PBE run on Ir2Ni2SiGe3 [Pm], at 4 GPa (remark: doubtful: the k-mesh, or the interpolation on it, may be too coarse) finished: DOS within ~0.2 eV of EF = 0.372 states/eV per atom
r2SCAN run on hexagonal MoP finished: mean atomic volume = 14.4 Å³ per atom [experiment: volume 14.35 Å³/atom (diffraction)]
rev-vdW-DF2 run on CaTiCo10 [P6/mmm] (remark: doubtful) finished: magnetic moment = 1.11 μ_B/atom
r2SCAN run on 1T-PtTe2 (remark: without LO-TO splitting) finished: highest-frequency Γ mode without LO–TO splitting = 168 cm-1
PET-MAD-S 1.6+D3(BJ) (machine-learned potential) run on SnSiSSe3 [P3m1] (remark: without LO-TO splitting) finished: highest-frequency Γ mode without LO–TO splitting = 471 cm-1
PBEsol run on TaW3Si8 [Pmmm], +3% biaxial strain in the (001) plane, other dimensions held finished: DOS within ~0.4 eV of EF = 0.221 states/eV per atom, strain-induced change in total energy = 37.56 meV atom⁻¹, average in-plane normal stress (+ tensile, − compressive) = 13.61 GPa
mBJ run on GaAlO3 [R32], R32 order with 29% unlike pairs finished: computed electronic band gap = 5.95 eV [experiment: GaAlO3 (alloy, R-3c): band gap 6.45 eV (film, XPS energy-loss onset)]
r2SCAN run on Ti2WMoC4 [C2/m], +1% biaxial strain in the (001) plane finished: computed electronic band gap = 0.00 eV
MS2 run on FeIrMn2 [Fm-3m], +1% uniaxial strain along [001], other dimensions held finished: computed electronic band gap = 0.00 eV
PBEsol run on Na2SiO3 [Cmc2_1], -1.2% biaxial strain in the (010) plane finished: lattice constant a = 10.42 angstrom, lattice parameter b = 6.158 angstrom, c = 4.761 angstrom, theoretical density = 2.653 g cm⁻³, mean nearest-neighbor separation = 1.843 angstrom, minimum first-shell coordination distance d_min of Si = 1.610 angstrom [experiment: Na2SiO3 (Cmc21): a = 10.43, b = 6.02, c = 4.81 Å (diffraction, on the paper's own axes); unstrained Na2SiO3 (Cmc21): density 2.614 g/cm³]
PBEsol run on Ba2SrSn3O9 [P-3m1] finished: average electron effective mass = 0.12 m_0
r2SCAN run on YNbO4 [P21], -1% biaxial strain in the (001) plane finished: computed minimum direct band gap = 3.376 eV [experiment: unstrained YNbO4 (C2/c): optical gap 4.3 eV (luminescence excitation spectrum)]
PBE run on Ba2LaRuS6 [R-3], at 1.5 GPa finished: mean atomic volume = 25.5 Å³ per atom
PBE run on Cu2NiSn [Pm], -1% uniaxial strain along [100] finished: mean atomic volume = 14.2 Å³ per atom [experiment: unstrained Cu2NiSn (Fm-3m): volume 13.26 Å³/atom (diffraction)]
PBEsol run on GaAl2AsSb2 [P3m1] finished: computed minimum direct band gap = 0.177 eV
PBE run on ZnAl4 [R-3m] finished: computed electronic band gap = 0.00 eV
PW91 run on MgCl2 [P4_2/mnm] finished: directionally averaged hole effective mass (harmonic mean) = 1.587 m_0
RPBE run on SrHfO3 [R3m] finished: mean atomic volume = 14.7 Å³ per atom
PBEsol run on Pd4Au3Ag2Sn3 [P-3m1], +1.2% biaxial strain in the (11-20) plane finished: DOS within ~0.4 eV of EF = 0.399 states/eV per atom, strain-induced change in total energy = 2.103 meV atom⁻¹, average in-plane normal stress (+ tensile, − compressive) = 1.585 GPa
PBEsol run on TiCr2 [P63/mmc], on the lattice of HfCr2 finished: DOS within ~0.4 eV of EF = 0.858 states/eV per atom
SevenNet-0 (machine-learned potential) run on Sr2CaZr3O9 [Cmmm] (remark: without LO-TO splitting) finished: highest-frequency Γ mode without LO–TO splitting = 816 cm-1
PET-OMAD-S+D3(BJ) (machine-learned potential) run on Zr3Ge3N8 [P-6] finished: ΔEf = -0.79 eV per atom
PBE run on LiAuO [Fddd], at 15 GPa finished: lattice constant a = 7.662 angstrom, lattice parameter b = 7.620 angstrom, c = 9.343 angstrom, theoretical density = 10.71 g cm⁻³, mean nearest-neighbor separation = 1.954 angstrom, minimum first-shell coordination distance d_min of Au = 2.079 angstrom
SevenNet-0 (machine-learned potential) run on AgCu5Sn2 [Pm], -0.5% biaxial strain in the (001) plane finished: strain-induced change in total energy = 0.233 meV atom⁻¹, average in-plane normal stress (+ tensile, − compressive) = -0.480 GPa